DFT-HSE06 run on cubic BP (110) surface, 7.9 Å thick layer finished: theoretical smallest direct gap = 2.015 eV; vs lab value: BP (F-43m): smallest direct gap = 4.25 eV (film, photo- and electroreflectance)
DFT-PBEsol run on HfSiO4 in Cmmm, (010) surface, 13.1 Å film finished: theoretical smallest direct gap = 1.479 eV
DFT-r2SCAN run on cubic CsKS (110) surface in F4̄3m, 5.5 Å thick layer finished: theoretical smallest direct gap = 2.235 eV
DFT-PBEsol run on trigonal MgSiN₂ (112̄0) surface in P3m1, 6.2 Å thick layer finished: theoretical smallest direct gap = 1.860 eV; vs lab value: MgSiN2 (Pna21): smallest direct gap = 6.35 eV (film, optical transmittance)
HSE06@PBE run on monoclinic BiSbTe₃ in C2/m, 2D slab, 1 ML finished: theoretical smallest direct gap = 1.430 eV
DFT-HSE06 run on Pb2STe in R-3m, (11-20) surface, 8.7 Å film finished: theoretical smallest direct gap = 1.710 eV
GLLB-SC run on monoclinic Ge₄NF₄Cl in Cm finished: theoretical smallest direct gap = 4.443 eV
PBE0@PBE run on monoclinic ordered Sn₀.₅Ge₀.₅O₂ (010) surface in P2₁/c, 5.0 Å thick layer finished: theoretical smallest direct gap = 3.434 eV
DFT-HSE06 run on Si2GeSn in R3m finished: theoretical smallest direct gap = 0.505 eV
HSE06@PBE run on Sn2S3Se in Cm finished: theoretical smallest direct gap = 1.990 eV
WC run on tetragonal ordered In₀.₈Ga₀.₂Bi (100) surface in I4̄m2, 4.8 Å thick layer finished: theoretical smallest direct gap = 0.631 eV
HSE06@PBE run on CsCNS in Pnma, (100) surface, 8.2 Å film finished: theoretical smallest direct gap = 5.098 eV
HSE06+D3(BJ) run on LiAsSe2 in C2/m, (110) surface, 16.3 Å film finished: theoretical smallest direct gap = 0.472 eV; vs lab value: bulk LiAsSe2 (Cc): band gap = 1.11 eV (powder)
HSE06@PBE run on rhombohedral ordered Cs₀.₅Rb₀.₅F (112̄0) surface in R3̄m, 6.3 Å thick layer finished: theoretical smallest direct gap = 5.809 eV
HSE06@PBE run on orthorhombic BN in Fmm2, 2D slab, number of layers: 3 finished: theoretical smallest direct gap = 5.550 eV; vs lab value: BN (hexagonal (layered), P63/mmc): smallest direct gap = 6.42 eV (film, 300 K, photocurrent excitation spectroscopy)
DFT-PBE run on hexagonal NaBeAs (112̄0) surface in P6₃/mmc, 7.6 Å thick layer finished: theoretical smallest direct gap = 1.595 eV
DFT-PBE run on tetragonal GeSi₅ (100) surface in I4̄m2, H-terminated 3.9 Å slab finished: theoretical smallest direct gap = 2.195 eV
HSE06@PBE run on trigonal ordered Ga₀.₅Al₀.₅N (112̄0) surface in P3m1, 9.5 Å thick layer finished: theoretical smallest direct gap = 3.485 eV
DFT-PBEsol run on 2H-ZnSe (101̄0) surface, 10.3 Å thick layer finished: theoretical smallest direct gap = 1.692 eV; vs lab value: bulk ZnSe (wurtzite, P63mc): band gap = 2.8 eV (0 K, direct)
DFT-r2SCAN run on phenacite-type Ge₃N₄ (0001) surface, 6.2 Å thick layer finished: theoretical smallest direct gap = 1.563 eV
HSE06@PBE run on orthorhombic ordered Mg₀.₅Zn₀.₅Te (110) surface in Pmc2₁, 11.6 Å thick layer finished: theoretical smallest direct gap = 2.718 eV
HSE06@PBE run on rhombohedral PbCdSSe (112̄0) surface in R3m, 4.0 Å thick layer finished: theoretical smallest direct gap = 2.908 eV
DFT (LDA) run on rocksalt RbBr finished: theoretical smallest direct gap = 4.306 eV; vs lab value: band gap = 7.4 eV (rocksalt)
HSE06@PBE run on monoclinic InGaO₃ (100) surface in C2/m, 6.4 Å thick layer (remark: doubtful: differences from other cells or methods may come from unequal k-meshes, smearings or other settings) finished: theoretical smallest direct gap = 3.558 eV; vs lab value: bulk InGaO3 (β-Ga2O3 type, C2/m): band gap = 3.3 eV (approximate)